* CrTiB4 [P6/mmm, hexagonal]: HSEsol volume 7.7 Å³/atom
* USn3 [Pm-3m]: HSE12s (remark: not the ground state; doubtful) volume 26.2 Å³/atom [experiment: volume = 24.38 Å³/atom (diffraction)]
* In3Ag8 [C2/m, monoclinic]: MACE-MPA-0 (machine-learned potential) volume 19.1 Å³/atom
* Al4NiPtCu2 [Pmmm, orthorhombic]: PBEsol volume 13.0 Å³/atom
* TcBa2Se4 [I4/mmm, tetragonal]: PET-OMAD-S (machine-learned potential) volume 27.1 Å³/atom
* Re2S2TeSe [Imm2, orthorhombic]: PBEsol volume 19.8 Å³/atom
* CuInSb [F-43m, cubic]: SevenNet-0 (machine-learned potential) volume 22.7 Å³/atom
* Sc6Lu2SbAs7 [Imm2, orthorhombic], uniaxially strained by -2% along [010]: PBEsol volume 20.7 Å³/atom
* high-temperature BaSiO3, under 1.5 GPa: rigid-ion Morse (force field) volume 15.9 Å³/atom
* SnInSb [R3m, rhombohedral]: PBEsol volume 28.7 Å³/atom
* Pb3Si13 [R3m, rhombohedral]: CHGNet 0.3.0 (machine-learned potential) (remark: doubtful: it relaxed to a cell whose proportions differ from the given one's by over 8%) volume 23.8 Å³/atom
* InPO4 [P6_222, hexagonal]: WC volume 18.4 Å³/atom [experiment: InPO4 (Cmcm): volume = 11.75 Å³/atom (diffraction)]
* BaCaP [P4/nmm]: mBEEF volume 30.8 Å³/atom
* MnTiMoCo [P4mm]: PET-OMat-S (machine-learned potential) volume 13.5 Å³/atom
* PdFe3 [Cmmm, orthorhombic]: EAM (force field) volume 12.4 Å³/atom [experiment: PdFe3 (Pm-3m): volume = 13.91 Å³/atom (diffraction)]
* PbSn3Pd8 [Pm, monoclinic]: PBEsol volume 16.7 Å³/atom
* CaSn4Se5 [R-3m]: PBEsol volume 26.4 Å³/atom
* Nb4TaN5 [R-3m, rhombohedral], under 6 GPa: PBEsol volume 10.3 Å³/atom
* TaP [I4_1md, tetragonal], uniaxially strained by +1% along [001]: r²SCAN volume 15.8 Å³/atom
* W7Ti2 [P-3m1, trigonal]: optPBE-vdW volume 16.1 Å³/atom
* SiGe4C3 [I-42m, tetragonal]: SCAN+rVV10 volume 14.0 Å³/atom
* InAl3P3As [Pmm2]: MS2 volume 22.2 Å³/atom
* Ca5Au4Pb [P4/mmm]: SevenNet-0 (machine-learned potential) volume 25.6 Å³/atom
* C20H8N2S4 [P2_1, monoclinic], under 6 GPa: PET-OMAD-S+D3(BJ) (machine-learned potential) volume 9.2 Å³/atom [experiment: C20H8N2S4 (P21) at ambient pressure: volume = 12.16 Å³/atom (298 K, diffraction)]